r²SCAN+rVV10 gives Sn4S2TeSe (space group Pm, monoclinic) a volume per atom of 27.5 A^3/atom.
PBE+U gives Li2Cr3SbO8 (space group R-3m, rhombohedral) an enthalpy of formation of -2.32 eV atom⁻¹.
PET-MAD-S 1.6 (machine-learned potential) gives La2Pd2Cd (space group P4/mbm, tetragonal) (remark: without LO-TO splitting) a top zone-centre optical mode of 128 cm-1.
r2SCAN gives Fe2Rh3In (space group P-3m1, trigonal) (remark: doubtful: it includes the strain energy of another functional's geometry) an enthalpy of formation of -0.29 eV atom⁻¹.
PET-OMat-S+D3(BJ) (machine-learned potential) predicts that NaLi5Bi2 (space group P3m1, trigonal) has a VRH shear modulus G of 20.72 GPa, a Young's modulus (Voigt–Reuss–Hill average) of 49.34 GPa, a C11 of 64.98 GPa, a C12 of 13.67 GPa, a C13 of 5.10 GPa and a C33 of 62.18 GPa.
MACE-MPA-0 (machine-learned potential) predicts that MgZnO2 (space group R-3m, rhombohedral) (-0.5% [11-20] uniaxial strain) (remark: without LO-TO splitting) has a top zone-centre optical mode of 544 cm-1.
PBE+U gives CuCr2Se2O10 (space group C2/m, monoclinic) a cell parameter a of 9.243 Å, a cell parameter along the b axis of 6.090 Å, a length of lattice vector c of 9.253 Å and an angle β between the conventional lattice vectors a and c of 116.2 degrees.
PBEsol predicts that orthorhombic Ba2SiO4 (space group Pnma) has a cell parameter a of 7.488 Å, a cell parameter along the b axis of 5.768 Å, a length of lattice vector c of 10.22 Å, a calculated density of 5.519 g/cc, an average nearest-neighbor distance ⟨dNN⟩ of 1.930 Å and a shortest Ba nearest-neighbour distance of 2.622 Å. As measured, Ba2SiO4 (Pnma) has a = 7.513, b = 5.772, c = 10.225 Å (diffraction, on the paper's own axes) and a density of 5.48 g/cm³ (Eu2+-activated phosphor).
PET-OMAD-S (machine-learned potential) gives AlGeSiO6 (space group P2, monoclinic) (-0.8% (001) biaxial strain) a volume per atom of 15.9 A^3/atom.
PBE gives HfZr2TiN4 (space group Cmmm, orthorhombic) a volume per atom of 11.5 A^3/atom.
HSE06 predicts that C3Si (space group P-4m2, tetragonal) (-2% (001) biaxial strain) has a calculated Eg^dir of 2.943 eV.
PBE predicts that NbMoCr2Al2C2 (space group P3m1, trigonal) (remark: doubtful: it includes the strain energy of another functional's geometry) has an enthalpy of formation of -0.25 eV atom⁻¹.